Calculations on ReMoSSe$_3$ in P3m1 with r2SCAN+rVV10 yield a DOS within ~0.2 eV of E$_F$ of 0.418 states/eV per atom, a spin polarization around the Fermi energy of 55.89 % and a largest atomic spin magnetic moment of 0.781 Bohr magnetons.
Calculations on trigonal barium disilicide with PET-OMat-S (machine-learned potential) yield a lowest optical-branch frequency at the BZ center (negative for an imaginary mode) of 134.7 1/cm.
With r2SCAN, we obtain for AlIn$_2$P$_3$ in P3m1 an E$_{form}$ of -0.5 eV atom⁻¹.
Calculations on HfZrO4 in Cmmm (+3% uniaxial strain along [001]) with PET-OMAD-S+D3(BJ) (machine-learned potential) yield an atomic volume of 12 Å3/atom.
With LDA, we obtain for WMoSe4 in P21/m (+2.4% uniaxial strain along [100], other dimensions held) a strain energy of 7.576 meV atom⁻¹ and a uniaxial stress (+ tensile, − compressive) of 4.839 GPa.
With PBEsol, we obtain for AlInSe$_3$ in C2/m a length of lattice vector a of 16.33 Å, a cell length b of 3.931 Å, a cell parameter along the c axis of 7.654 Å, a ρ$_{calc}$ of 5.249 g/cc, an average nearest-neighbor distance of 2.541 Å and a conventional-cell β of 102.8 degrees.
With PBE0@PBE, we obtain for willemite-II silicon nitride in I$\bar{4}$3d ((001) biaxial strain, ε = -1%) a calculated direct gap E$_g$,dir of 6.446 eV. Experimentally, unstrained Si3N4 (Fd-3m) has a band gap of 4.85 eV (powder, soft X-ray emission and absorption).
With LAK, we obtain for calcite calcium carbonate ([1$\bar{1}$00]–[0001] shear strain: +0.75%) (remark: doubtful) an average electron effective mass of 1.62 m_e.
Calculations on Sn$_3$CO$_8$ in C2 with SevenNet-0+D3(BJ) (machine-learned potential) yield an atomic volume of 13 Å3/atom.
Calculations on SbSe$_3$ in P4/mmm ([001]–[100] shear strain: +3.6%) with r2SCAN (remark: doubtful) yield a mean Fermi velocity ⟨v$_F$⟩ of 10.79 10⁵ m/s.
With PBE+D3, we obtain for Al$_5$In$_3$N$_8$ in P3m1 (uniaxial ε_[0001] = +4.5%, ε$_⊥$ = 0) a calculated direct gap E$_g$,dir of 0.289 eV.
Calculations on HfO2 in Pca21 (+3% biaxial strain in the (001) plane, other dimensions held) with PBEsol yield an average nearest-neighbor distance of 2.071 Å, a d$_{min}$(O–first shell) of 2.053 Å and a maximum distance from O to its first-shell neighbors of 2.389 Å.
With PET-OMAD-S (machine-learned potential), we obtain for PtH4 in I41md (+2% biaxial strain in the (001) plane, other dimensions held) (remark: without LO-TO splitting) an ω$_{max}$(Γ) of 2257 1/cm.
With PBE, we obtain for GeInSbSe$_4$ in I$\bar{4}$m2 (remark: doubtful: it includes the strain energy of another functional's geometry) an E$_{form}$ of -0.2 eV atom⁻¹.
Calculations on NiPdPt$_2$Ge$_4$ in Pm with PBE (remark: doubtful: it includes the strain energy of another functional's geometry) yield an E$_{form}$ of -0.4 eV atom⁻¹.
With LDA, we obtain for Ga$_2$GeSiO$_7$ in Cm (remark: doubtful: it includes the strain energy of another functional's geometry) an E$_{form}$ of -2.3 eV atom⁻¹.
With PBEsol, we obtain for GaScYN$_3$ in P3m1 ((0001) biaxial strain, ε = -1.2%) a strain perpendicular to the (0001) plane of 0.638 %.
Calculations on RbHg4As3 in P4/mmm with PBE yield a DOS within ~0.2 eV of E$_F$ of 0.386 states/eV per atom.
Calculations on Zn3In2S6 in P3m1 (+2.25% uniaxial strain along [1-100]) with r2SCAN+D3(BJ) yield an average Poisson strain of -0.696 %.
With SevenNet-0 (machine-learned potential), we obtain for an atomically thin sheet of FeMnSSe (uniaxial strain of +2.4% in the sheet plane, transverse to the shortest primitive vector) a strain energy of 1.645 meV atom⁻¹ and a uniaxial stress (tension positive) of 0.711 N/m.
Calculations on YGaN$_2$ in P3m1 with PBE yield a C33 of 173.6 GPa, a C44 of 31.20 GPa, a Poisson's ratio ν$_H$ in the Hill approximation of 0.357, a longitudinal wave velocity of the polycrystalline aggregate of 5.740 km/s, a speed of sound (shear waves, polycrystal) of 2.709 km/s and a Debye temperature from elastic constants of 366.9 K.
With HSE06@PBE, we obtain for a sheet of GaN a calculated energy gap of 3.4 eV.
With SCAN, we obtain for Cd$_2$STe in P3m1 ((0001) biaxial strain, ε = +1.5%) a strain energy of 2.834 meV atom⁻¹ and an average in-plane stress (σ$_{xx}$ + σ$_{yy}$)/2 (tensile > 0) of 1.166 GPa.
With PBEsol, we obtain for Cd$_4$Be$_2$SeTe$_5$ in Pmm2 (remark: doubtful) a ⟨ε$_∞$⟩ of 8.513 and a direction-averaged n(0) of 2.918.